## scheelite hafnium germanate
r2SCAN results
atomic volume: 10 Å³/atom
observed: volume = 10.34 Å³/atom (diffraction)

## Ti7NiSi8 (#8), under biaxial strain of -4.5% in the (001) plane
SevenNet-l3i5 (machine-learned potential) results
atomic volume: 14 Å³/atom

## Pb2ZnF6 (#71)
LDA results
atomic volume: 14 Å³/atom

## ordered AlSe0.625S0.375 (#6), under biaxial strain of +1.6% in the (001) plane
PET-OMat-S+D3(BJ) (machine-learned potential) results
atomic volume: 24 Å³/atom

## HfTiSi4 (Amm2), +2.4% uniaxial strain along [100]
PBEsol results
atomic volume: 15 Å³/atom

## AgCu5Sn2 (#6), under biaxial strain of +1% in the (010) plane
PET-MAD-S 1.6 (machine-learned potential) results
atomic volume: 15 Å³/atom

## LuSc2N3 (Immm), +1.6% uniaxial strain along [001]
MACE-MPA-0 (machine-learned potential) results
atomic volume: 12 Å³/atom

## CuPt-ordered GaP0.5As0.5, [11-20] axis strained uniaxially by +1.5%
r2SCAN+D3(BJ) results
atomic volume: 21 Å³/atom

## ordered Pt2Ge0.5Si0.5 (#187), under 2.5 GPa
AM05 results
atomic volume: 15 Å³/atom

## Ta2CrMoP4 (P3m1)
r2SCAN results
atomic volume: 15 Å³/atom

## Pb3STe2 (#139), under biaxial strain of -0.8% in the (001) plane
PBE results
atomic volume: 32 Å³/atom

## BaMnSe2O7 (Ama2)
PBE+U results
atomic volume: 14 Å³/atom

## RuNiGe2 (Pmc21)
PBEsol results
atomic volume: 14 Å³/atom

## Pb2HfNbO6 (#107), under 5 GPa
MACE-MPA-0 (machine-learned potential) results
atomic volume: 14 Å³/atom

## CuAu-ordered InGaP2 (P-4m2)
PET-OMAD-S+D3(BJ) (machine-learned potential) results
atomic volume: 22 Å³/atom

## titanium orthosilicate (#109)
SevenNet-l3i5 (machine-learned potential) results
atomic volume: 9 Å³/atom

## IrMoO5 (Amm2), +0.8% biaxial strain in the (001) plane
PET-OMat-S (machine-learned potential) results
atomic volume: 14 Å³/atom

## BaPbSn2O6 (#25)
PBEsol results
atomic volume: 14 Å³/atom

## Nb2CrB2 (#127)
r2SCAN results
atomic volume: 11 Å³/atom

## RhNiAl2 (#123), under 1.5 GPa
PBE results
atomic volume: 13 Å³/atom

## HfZrTi2O8 (#21), under biaxial strain of +2% in the (100) plane
PBE results
atomic volume: 13 Å³/atom

## ordered Mg0.5Zn0.5O (#8)
PBE results
atomic volume: 12 Å³/atom

## Li2NbAsO6 (R3), +1.5% uniaxial strain along [0001]
PET-OMat-S+D3(BJ) (machine-learned potential) results
atomic volume: 10 Å³/atom

## In2Ga2SSe3 (R3m), -1.6% biaxial strain in the (0001) plane
PBE+D3(BJ) results
atomic volume: 25 Å³/atom